First-principles data

When PtLiF6 (R-3) is calculated with PBEsol, the DOS within ~0.2 eV of EF is 1.102 states/eV per atom. We ran PBEsol on Ca3BaS4 (Cmmm) (under +3% shear between [001] and [100]) and found that its calculated smallest direct gap is 2.000 eV. We ran PET-OMat-S (machine-learned potential) on AlMg2NaS4 (I-42m) and found that its C44 is 27.28 GPa, its ν (Hill average) is 0.345, its polycrystalline longitudinal sound velocity is 5.880 km/s, its transverse acoustic velocity vT in polycrystalline form is 2.861 km/s and its Debye temperature (elastic) is 335.5 K. When GaAlN2 (R3m) (+2% biaxial strain in the (0001) plane, other dimensions held) is calculated with r²SCAN, the average nearest-neighbor distance is 1.923 angstrom, the minimum distance from N to its nearest neighbors is 1.895 angstrom and the largest N–ligand distance in the first coordination shell is 1.975 angstrom. We ran r²SCAN on InNi2Mg (P4/mmm) and found that its DOS within ~0.2 eV of EF is 0.591 states/eV per atom, its average Fermi velocity is 4.934 10⁵ m/s, its direction-averaged Drude plasma frequency is 6.096 eV, its in-plane Drude plasma frequency is 5.873 eV, its ħω_p,c is 6.521 eV and its (ρλ)_avg over directions is 8.168 10⁻¹⁶ Ω m². We ran MS0 on AgGaSe2 (silver selenogallate) (P-4m2) (+2.4% [110] uniaxial strain, lateral dimensions fixed) and found that its energy difference ΔE with respect to the unstrained lattice is 3.612 meV per atom and its σ (uniaxial, tension positive) is 1.699 GPa. When LiCaAs (I4/mmm) is calculated with optB86b-vdW, the DOS within ~0.2 eV of EF is 0.187 states/eV per atom. In the lab, unstrained Cu2ZnGeSe4 (I-4) shows a band gap of 1.38 eV (powder, diffuse reflectance). We ran TASK on stannite CZGeSe (I-42m) ((001)-plane biaxial strain: +1%) and found that its calculated smallest direct gap is 0.405 eV. We ran r²SCAN on SnZn2Mg3 (P4/mmm) (remark: doubtful: the k-mesh, or the interpolation on it, may be too coarse) and found that its lattice constant a is 3.259 angstrom and its cell parameter along the c axis is 11.01 angstrom. We ran r²SCAN on Pt2Ta (Cmcm) and found that its DOS within ~0.2 eV of EF is 0.356 states/eV per atom, its direction-averaged Drude plasma frequency is 4.360 eV and its (ρλ)_avg over directions is 15.80 10⁻¹⁶ Ω m². We ran r²SCAN on AlGa2InP4 (Amm2) (remark: without LO-TO splitting) and found that its highest phonon wavenumber at q = 0 (without LO–TO splitting) is 416 1/cm. We ran r²SCAN on A15 V3Ir (Pm-3n) (+2.25% shear strain between [001] and [110]) (remark: without LO-TO splitting) and found that its highest phonon wavenumber at q = 0 (without LO–TO splitting) is 344 1/cm. When TlCdCsF4 (I4mm) (in the CsMgTlF4 lattice) is calculated with r²SCAN, the average nearest-neighbor distance is 2.344 angstrom and the average distance from the Cd site to its 6 nearest neighbors is 2.145 angstrom. When AgBGeO4 (I-4) is calculated with MACE-MPA-0 (machine-learned potential), the bulk modulus B is 109 GPa. When Al7P6Sb (R3m) is calculated with PBEsol, the formation enthalpy is -0.48 eV atom⁻¹. We ran PET-MAD-S 1.6 (machine-learned potential) on Ni2ZrMg (Fm-3m) (under +2.25% shear between [001] and [110]) (remark: without LO-TO splitting) and found that its highest phonon wavenumber at q = 0 (without LO–TO splitting) is 301 1/cm.